First-principles data

formula & symmetry & case & method & remark & volume [Å3/atom] & expt. \\
\hline
CuNiSe$_{2}$ & P3m1, No. 156 & (0001)-plane biaxial strain: +2% & PET-OMat-S (machine-learned potential) & - & 19.3 & - \\
GaAl$_{5}$N$_{3}$P$_{3}$ & Cm, No. 8 & (001)-plane biaxial strain: -0.5% & MACE-MPA-0 (machine-learned potential) & - & 15.0 & - \\
HgBr (mercurous bromide) & P6$_{3}$mc, No. 186 & - & DFT-LDA & - & 28.8 & HgBr (I4/mmm): volume 30.00 Å³/atom (diffraction) \\
TaCo2 & Fd-3m & - & PET-OMat-S (machine-learned potential) & - & 12.6 & volume 12.59 Å³/atom (diffraction) \\
Al4Bi2AsSb & P-42m & - & DFT-LDA & - & 28.0 & - \\
wurtzite germanium carbide & P6$_{3}$mc, No. 186 & hexagonal wurtzite as starting point & r2SCAN+SOC & - & 11.9 & - \\
ordered NbAs$_{0.5}$P$_{0.5}$ & Imm2, No. 44 & uniaxial [010] strain of +1.5% & optB88-vdW & - & 17.2 & - \\
quartz-type germanium dioxide & - & (0001)-plane biaxial strain: +2.4% & rigid-ion Morse (force field) & doubtful & 17.3 & unstrained GeO2 (P3221): volume 13.53 Å³/atom (diffraction) \\
CuInO$_{2}$ (copper indium oxide) & P4mm, No. 99 & - & GGA-PBE & - & 13.2 & CuInO2 (R-3m): volume 13.60 Å³/atom (diffraction) \\
Ir (iridium) & - & under 1.5 GPa pressure & RPBE & - & 14.6 & Ir (Fm-3m) at ambient pressure: volume 14.15 Å³/atom (diffraction) \\
ordered Sn$_{0.5}$Ge$_{0.5}$ & P6$_{3}$mc, No. 186 & - & GGA-PBEsol & - & 28.5 & - \\
CuBr$_{2}$ (copper(II) bromide) & P4/mmm, No. 123 & - & DFT-LDA & - & 27.4 & CuBr2 (C2/m): volume 25.58 Å³/atom (293 K, diffraction) \\
WCO$_{4}$ & F-43m, No. 216 & under 1.5 GPa pressure & GGA-PBEsol & - & 17.5 & - \\
Pb$_{2}$FeNbO$_{6}$ & P4/mmm, No. 123 & - & GGA-PBEsol & - & 12.4 & - \\
ordered Sn$_{0.75}$Ge$_{0.25}$O$_{2}$ & Cmmm, No. 65 & uniaxial [001] strain of -3% & rigid-ion Morse (force field) & - & 11.1 & - \\
CdSb (cadmium antimonide) & Pbca, No. 61 & - & GGA-PBE & - & 30.4 & volume 28.46 Å³/atom (diffraction) \\
MnS (manganese sulfide) & Fm-3m, No. 225 & - & GGA-PBE & not the ground state & 17.1 & volume 17.82 Å³/atom (diffraction) \\
BaPdNiAs$_{2}$ & I-4m2, No. 119 & (110)-plane biaxial strain: -1% & MACE-MPA-0 (machine-learned potential) & - & 21.4 & - \\
ordered W$_{0.5}$Mo$_{0.5}$N & P3m1, No. 156 & uniaxial [11-20] strain of +3.6% & GGA-PBEsol & - & 10.1 & - \\
ordered Mg$_{0.5}$Zn$_{0.5}$CuO$_{2}$ & P3m1, No. 156 & - & GGA-PBEsol & - & 11.5 & - \\
fcc titanium & - & (110)-plane biaxial strain: -1.5% & GGA-PBE & - & 17.1 & unstrained Ti (P63/mmc): volume 17.66 Å³/atom (diffraction) \\
CuGaS$_{2}$ (copper gallium sulfide) & Pmm2, No. 25 & - & r²SCAN & - & 18.6 & CuGaS2 (I-42d): volume 18.72 Å³/atom (diffraction) \\
CdSn$_{4}$S$_{2}$Te$_{3}$ & I4mm, No. 107 & - & GGA-PBEsol & - & 27.7 & - \\
Hf3P2S3 & P-62m & +2.4% uniaxial strain along [11-20] & SevenNet-l3i5 (machine-learned potential) & - & 19.5 & - \\
cuprite-structure silver oxide & - & - & PBE+D3 & doubtful & 18.4 & volume 17.50 Å³/atom (diffraction) \\
AgH$_{2}$AlCO$_{5}$ & Imma, No. 74 & - & DFT-LDA & - & 9.5 & - \\
ordered In$_{0.5}$Ga$_{0.375}$Al$_{0.125}$N & P3m1, No. 156 & (11-20)-plane biaxial strain: -0.5% & GGA-PBEsol & - & 13.2 & - \\
Y2PF3 & Cmmm & at 4 GPa & GGA-PBEsol & - & 22.0 & - \\
RhCo$_{4}$Ag & P-6, No. 174 & (10-10)-plane biaxial strain: +4.5% & RPBE & - & 14.0 & - \\
CuPbSTe & R3m, No. 160 & - & rev-vdW-DF2 & - & 24.9 & - \\
CdZn4Se5 & I-4m2 & +0.8% uniaxial strain along [110] & GGA-PBE & - & 24.8 & - \\
Sn$_{5}$MgO$_{6}$ & P4mm, No. 99 & under 6 GPa pressure & PBE+D3(BJ) & - & 15.2 & - \\